Computed values

Within HSE06+SOC, CuAuS4 [P2/c] is found to have an intrinsic thermopower along the most conductive direction at 600 K of -51 μV/K, an intrinsic thermopower along the most conductive direction at 900 K of 26 μV/K, an intrinsic Seebeck coefficient along the second most conductive axis at 600 K of -82 μV/K, an intrinsic Seebeck coefficient along the second most conductive axis at 900 K of -65 μV/K, a thermopower S at 600 K (undoped, direction of third-highest electrical conductivity) of 191 μV/K and a thermopower S at 900 K (undoped, direction of third-highest electrical conductivity) of 162 μV/K.
SnS [Cmc21] was studied in r2SCAN+rVV10 and r2SCAN, where its wavenumber of the most intense Raman band equals 186 cm^-1, its percent of the area under the Raman spectrum due to the strongest band equals 32, its Raman efficiency dS/dΩ of the most intense line equals 21000 ×10⁻⁹ per cm per sr, its Raman efficiency summed over all modes equals 67000 ×10⁻⁹ per cm per sr and its ⟨ε_∞⟩ equals 11.98. As measured, SnS (Pnma) has an electronic permittivity of 19 (single crystal, along b, 300 K, oscillator fit to polarised far-infrared reflectivity).